antifluorite K2Se (-1.5% (001) biaxial strain) was studied in LDA (remark: doubtful), where its hole effective mass m_h* harmonically averaged over directions equals 2.509 m_0. Within r2SCAN, rutile CrO2 (P42/mnm) (initially in the rutile phase) is found to have an electronic density of states near the Fermi level (within about 0.2 eV) of 0.173 states/eV per atom, a spin polarization near the Fermi level of 100 % and a largest atomic spin magnetic moment of 2.133 Bohr magnetons. LuTaO4 (P-4m2) was studied in r2SCAN, where its hole effective mass m_h* harmonically averaged over directions equals 1.404 m_0. Within PET-OMAD-S (machine-learned potential), Ti3PtAl4 (Pm) is found to have a mean atomic volume of 15.3 Å³ per atom. GeBiSbTe4 (C2/m) was studied in PBE, where its mean atomic volume equals 31.4 Å³ per atom. Within MS2, FeIrMn2 (Fm-3m) (-0.5% [001] uniaxial strain) is found to have an electronic density of states near the Fermi level (within about 0.2 eV) of 0.596 states/eV per atom, a mean carrier speed at the Fermi energy of 3.888 10⁵ m/s, a spin polarization near the Fermi level of 83.58 % and a largest atomic spin magnetic moment of 3.240 Bohr magnetons. Ta2O5 (Cmmm) was studied in PBEsol, where its ΔE_f equals -2.90 eV per atom. In experiments on Ta2O5 (phase not stated), the formation enthalpy is -3.09 eV/atom (298 K). Within PBE, ZrMoN2 (P-3m1) (+2% uniaxial strain along [1-100]) is found to have an electronic density of states near the Fermi level (within about 0.2 eV) of 0.356 states/eV per atom, a mean carrier speed at the Fermi energy of 3.285 10⁵ m/s, a ΔE vs. the undeformed cell of 4.947 meV/atom and a uniaxial stress (tension positive) of 7.229 GPa. Within PBE, MnRuCo2Pb2 (P-3m1) (+0.75% [1-100] uniaxial strain) is found to have an average strain perpendicular to the loading direction of -0.283 %. NbMoAl6 (Cmmm) was studied in r2SCAN, where its ΔE_f equals -0.40 eV per atom. Within vdW-DF, 2H delafossite AlCuO2 is found to have a mean atomic volume of 10.6 Å³ per atom. In experiments on it, the volume is 9.99 Å³/atom (diffraction). Within PBE, Zn6S3Te2Se (P31m) is found to have a ΔE_f of -0.62 eV per atom. InGa2AlO6 (R3) (+2% (0001) biaxial strain) was studied in HSE06@PBE, where its computed minimum direct energy gap equals 3.792 eV. Within Stillinger-Weber (force field), CdZnS2 (P3m1) is found to have a lowest zone-center optical phonon frequency (negative if imaginary) of 98.28 cm^-1. Within r2SCAN, HfZn (Pm-3m) is found to have a bulk modulus K of 126 GPa. Within PET-OMat-S (machine-learned potential), Al3PAs2 (P3m1) is found to have a lowest zone-center optical phonon frequency (negative if imaginary) of 48.06 cm^-1.